Computed values

| Compound | Space group | Case | Method | Result | experimental value |
|---|---|---|---|---|---|
| NiCu3 | R-3m | +1% biaxial strain in the (0001) plane | PBE | lattice constant a 2.560 Å; c lattice constant 24.79 Å; ρ_calc 8.830 g/cm³; average nearest-neighbour interatomic distance 2.528 Å; minimum first-shell coordination distance d_min of Cu 2.517 Å; first-shell Cu bond distance (max.) 2.563 Å | - |
| TaVO5 | P2_1/m | under 20 GPa | r²SCAN | lattice constant a 3.785 Å; lattice constant b 3.613 Å; c lattice constant 12.07 Å; ρ_calc 6.277 g/cm³; average nearest-neighbour interatomic distance 1.775 Å; minimum first-shell coordination distance d_min of V 1.597 Å | - |
| YScAl4N6 | Cm | biaxially strained by +1.5% in the (001) plane | r²SCAN | lattice constant a 15.91 Å; lattice constant b 3.059 Å; c lattice constant 5.310 Å; ρ_calc 4.452 g/cm³; average nearest-neighbour interatomic distance 2.066 Å; minimum first-shell coordination distance d_min of Sc 2.143 Å | - |
| monoclinic MoTe2 | - | biaxially strained by +1.5% in the (001) plane | PBE+D3(BJ) | lattice constant a 6.432 Å; lattice constant b 3.521 Å; c lattice constant 13.08 Å; ρ_calc 7.895 g/cm³; average nearest-neighbour interatomic distance 2.732 Å; minimum first-shell coordination distance d_min of Mo 2.699 Å | MoTe2 (monoclinic 1T', P21/m): a = 6.335, b = 3.471, c = 13.853 Å (powder, 300 K, X-ray pair distribution function refinement, on the paper's own axes); unstrained MoTe2 (β, monoclinic, P21/m): density 7.67 g/cm³ |
| GeSi4C4Sn | P3m1 | biaxially strained by +1.6% in the (11-20) plane | PBE | lattice constant a 3.340 Å; c lattice constant 14.42 Å; ρ_calc 4.243 g/cm³; average nearest-neighbour interatomic distance 1.980 Å; minimum first-shell coordination distance d_min of Ge 2.324 Å; first-shell Ge bond distance (max.) 2.467 Å | - |
| InGaAl2P4 | P3m1 | biaxially strained by +3% in the (0001) plane | PBEsol | lattice constant a 4.039 Å; c lattice constant 12.75 Å; ρ_calc 3.340 g/cm³; average nearest-neighbour interatomic distance 2.401 Å; minimum first-shell coordination distance d_min of Al 2.368 Å; first-shell Al bond distance (max.) 2.439 Å | - |
| Ti4NbN5 | C2/m | biaxially strained by +2% in the (010) plane | r²SCAN | lattice constant a 10.24 Å; lattice constant b 2.978 Å; c lattice constant 7.570 Å; ρ_calc 5.863 g/cm³; average nearest-neighbour interatomic distance 2.131 Å; minimum first-shell coordination distance d_min of Ti 2.105 Å | - |
| H2CdO2 | - | sheet | PBEsol | lattice constant a 3.517 Å; thickness t measured between outermost atomic centres 4.126 Å; minimum first-shell coordination distance d_min of Cd 2.305 Å; first-shell Cd bond distance (max.) 2.305 Å | - |
| Pd3Ni5Si8 | Pm | +3% biaxial strain in the (010) plane | PBE | lattice constant a 8.151 Å; lattice constant b 3.240 Å; c lattice constant 8.181 Å; ρ_calc 6.463 g/cm³; average nearest-neighbour interatomic distance 2.347 Å; minimum first-shell coordination distance d_min of Si 2.296 Å | - |
| PHF2 | P212121 | - | r²SCAN+D3(BJ) | lattice constant a 4.265 Å; lattice constant b 6.098 Å; c lattice constant 7.500 Å; ρ_calc 2.383 g/cm³; average nearest-neighbour interatomic distance 1.507 Å; minimum first-shell coordination distance d_min of F 1.600 Å | - |
| ordered Sn0.5Si0.5C | P-4m2 | biaxially strained by +0.8% in the (001) plane | PBE | lattice constant a 3.353 Å; c lattice constant 4.731 Å; ρ_calc 5.331 g/cm³; average nearest-neighbour interatomic distance 2.003 Å; minimum first-shell coordination distance d_min of Si 1.948 Å; first-shell Si bond distance (max.) 1.948 Å | - |
| Mg2Co3Ni3C2 | P-4m2 | - | LDA | lattice constant a 3.709 Å; c lattice constant 7.449 Å; ρ_calc 6.895 g/cm³; average nearest-neighbour interatomic distance 2.007 Å | - |
| PbRuP2 | R3m | - | PBEsol | lattice constant a 3.851 Å; c lattice constant 20.54 Å; ρ_calc 6.991 g/cm³; average nearest-neighbour interatomic distance 2.340 Å; minimum first-shell coordination distance d_min of P 2.224 Å; first-shell P bond distance (max.) 2.269 Å | - |
| Nb3W3C5 | Cm | +1.6% uniaxial strain along [100] | PBE | lattice constant a 5.497 Å; lattice constant b 9.402 Å; c lattice constant 5.369 Å; ρ_calc 11.36 g/cm³; average nearest-neighbour interatomic distance 2.121 Å; minimum first-shell coordination distance d_min of W 2.059 Å | - |
| AuTe2I | Pmma | biaxially strained by -3% in the (001) plane | PBEsol | lattice constant a 12.02 Å; lattice constant b 3.957 Å; c lattice constant 4.890 Å; ρ_calc 8.267 g/cm³; average nearest-neighbour interatomic distance 2.821 Å; minimum first-shell coordination distance d_min of I 3.228 Å | AuTe2I (Pmma): a = 12.579, b = 4.056, c = 4.741 Å (diffraction, on the paper's own axes) |
| ZnCl2 | R-3m | under 1.5 GPa | PBE+D3(BJ) | lattice constant a 3.522 Å; c lattice constant 16.86 Å; ρ_calc 3.748 g/cm³; average nearest-neighbour interatomic distance 2.454 Å; minimum first-shell coordination distance d_min of Zn 2.454 Å; first-shell Zn bond distance (max.) 2.454 Å | ZnCl2 (phase not stated) at ambient pressure: density 2.9 g/cm³ (298 K) |